Within DFT (PBEsol), Br2N2Sr2Ti in I4/mmm (under 5 GPa pressure) is found to have a volume of 17.8 Å³ per atom.

cubic perovskite barium titanate (biaxial ε_∥ = +1.2%, (111) plane) was studied in PET-OMat-S (machine-learned potential), where its volume equals 13.4 Å³ per atom. In experiments on unstrained BaTiO3 (Pm-3m), the volume is 12.86 Å³/atom (diffraction).

ISbW in P-6m2 was studied in rev-vdW-DF2, where its volume equals 24.1 Å³ per atom.

As2B4NP in Pmm2 (under 1.5 GPa pressure) was studied in GFN1-xTB (tight binding), where its volume equals 13.8 Å³ per atom.

SrZn2Ge2 in I4/mmm was studied in DFT (PBEsol), where its volume equals 19.7 Å³ per atom.

Ge2HfO8Zr in I-4 (ε_[110] = -1.5%, uniaxial) was studied in MACE-MPA-0 (machine-learned potential), where its volume equals 10.7 Å³ per atom.

Ge3O8Si in P2/m was studied in PET-OMAD-S (machine-learned potential), where its volume equals 9.0 Å³ per atom.

Within DFT (PBEsol), CoRuSi4 in R-3m (under 1.5 GPa pressure) is found to have a volume of 13.5 Å³ per atom.

Si2TiV in Immm was studied in MACE-MPA-0 (machine-learned potential), where its volume equals 13.7 Å³ per atom.

BeSeTeZn in P3m1 was studied in DFT (PBEsol), where its volume equals 22.4 Å³ per atom.

Within DFT (PBE), MgZn3Sn2Si2N8 in C2 (-1.2% uniaxial strain along [100]) is found to have a volume of 12.1 Å³ per atom.

InGaTe2 in I222 (+2.25% uniaxial strain along [100]) was studied in DFT (PBE), where its volume equals 31.3 Å³ per atom.

Ba2O6SnTi in Fm-3m (under 6 GPa pressure) was studied in MACE-MPA-0 (machine-learned potential), where its volume equals 13.3 Å³ per atom.

Al2GaInSb4 in Cm was studied in SCAN, where its volume equals 30.1 Å³ per atom.

Within SevenNet-0 (machine-learned potential), BaO6Ru2Sr in Fm-3m (biaxial ε_∥ = -0.5%, (111) plane) is found to have a volume of 13.0 Å³ per atom.

Within PET-OMAD-S (machine-learned potential), AgAs2CuS2 in Pmc21 is found to have a volume of 20.7 Å³ per atom.